GaSeBr7 (Pc): theory against experiment

Volume. Calculations give 33.73 Å³/atom with r²SCAN+D3(BJ), 33.45 Å³/atom with rev-vdW-DF2, 33.66 Å³/atom with SevenNet-l3i5+D3(BJ) (machine-learned potential) and 33.39 Å³/atom with r²SCAN+rVV10. In the lab it is 33.69 Å³/atom (208 K, diffraction).